Calculated properties

| crystal | symmetry | functional | result | expt. |
|---|---|---|---|---|
| ilmenite BiNaO3 | R-3, no. 148 | r2SCAN | cell volume per atom 14 Å³/atom | volume = 14.30 Å³/atom (diffraction) |
| HfCrCN | P4/mmm, no. 123 | PBE | theoretical band gap 0.0 eV | - |